First-principles data

We ran PET-OMat-S (machine-learned potential) on InAuSc₂ (space group P4/mmm) (at 1 GPa) and found that its volume is 21.1 Å³ per atom. When ordered HgSe₀.₅Te₀.₅ (space group P3m1) is calculated with r2SCAN, the volume is 32.5 Å³ per atom. We ran r2SCAN on C (space group Fd-3m) (-1.2% biaxial strain in the (110) plane) and found that its volume is 5.5 Å³ per atom. Experimentally, unstrained C (Fd-3m) has a volume of 5.67 Å³/atom (293 K, diffraction). When NbTlNa₂O₄ (space group I4̄2m) (-1% equibiaxial strain in (001)) is calculated with GAM, the volume is 17.9 Å³ per atom. We ran MACE-MPA-0 (machine-learned potential) on wurtzite AlAs (space group P6₃mc) and found that its volume is 23.5 Å³ per atom. Experiment gives AlAs (F-43m) a volume of 22.67 Å³/atom (diffraction). When CuPdTi₆ (space group Pm3̄) is calculated with optPBE-vdW, the volume is 16.0 Å³ per atom. We ran r2SCAN on cristobalite-type PNO (space group I2₁2₁2₁) and found that its volume is 12.4 Å³ per atom. When Cu₃AsS₄ (space group I4̄2m) (+1% axial strain in the [100] direction) is calculated with MACE-MPA-0 (machine-learned potential), the volume is 18.6 Å³ per atom. Experiment gives unstrained Cu3AsS4 (Pmn21) a volume of 18.27 Å³/atom (diffraction). When SrAgSi3 (space group Fmm2) is calculated with MACE-MPA-0 (machine-learned potential), the volume is 19.9 Å³ per atom. When AuN₂Te (space group P1̄) is calculated with rVV10, the volume is 26.3 Å³ per atom. We ran HSE06 on ordered Mg₀.₁₂₅Cd₀.₈₇₅S₀.₁₂₅Se₀.₈₇₅ (space group P3m1) (-1% equibiaxial strain in (0001)) and found that its volume is 27.9 Å³ per atom. When YRbS₂ (space group P6₃/mmc) (+0.75% equibiaxial strain in (101̄0)) is calculated with r2SCAN-L, the volume is 27.2 Å³ per atom. Experimentally, unstrained YRbS2 (R-3m) has a volume of 26.95 Å³/atom (302 K, diffraction). When Al₃Os₂Mn (space group Cmmm) is calculated with PBEsol, the volume is 13.4 Å³ per atom. We ran SG4 on InSn (space group Pmmn) and found that its volume is 25.6 Å³ per atom. We ran SevenNet-0 (machine-learned potential) on ordered PdIn₀.₅Ga₀.₅ (space group Fm3̄m) and found that its volume is 16.7 Å³ per atom. When 2H-WSe₂ (space group P6₃/mmc) (-3% axial strain in the [112̄0] direction) is calculated with PET-OMAD-S+D3(BJ) (machine-learned potential), the volume is 18.5 Å³ per atom. As measured, unstrained WSe2 (P63/mmc) has a volume of 20.15 Å³/atom (diffraction). When 2H-SiC (-1.2% axial strain in the [11̄00] direction) is calculated with SCAN+rVV10, the volume is 10.2 Å³ per atom. In experiments on unstrained SiC (P63mc), the volume is 10.34 Å³/atom (diffraction). We ran HSE03 on Sn₂GePb₅ (space group Cmm2) (+1% equibiaxial strain in (001)) and found that its volume is 38.1 Å³ per atom. When pyrite-type GeN2 (space group Pa-3) (at 5 GPa) is calculated with SevenNet-l3i5 (machine-learned potential), the volume is 8.8 Å³ per atom. When zinc-blende GaAs is calculated with PET-OMAD-S (machine-learned potential), the volume is 22.7 Å³ per atom. Experiment gives it a volume of 22.59 Å³/atom (diffraction). We ran r2SCAN on AlGaNP (space group Pmc2₁) (at 3 GPa) and found that its volume is 14.8 Å³ per atom. We ran PBEsol on CuBC₄N₄ (space group P4̄3m) (-1.2% equibiaxial strain in (111)) and found that its volume is 15.4 Å³ per atom. When rock-salt AlN (+1.6% axial strain in the [111] direction) is calculated with MEAM (force field), the volume is 8.7 Å³ per atom. As measured, unstrained AlN (P63mc) has a volume of 10.43 Å³/atom (diffraction). We ran PET-OMat-S (machine-learned potential) on ordered Mg₀.₅Zn₀.₅Se (space group P4̄m2) (at 2 GPa) and found that its volume is 24.4 Å³ per atom.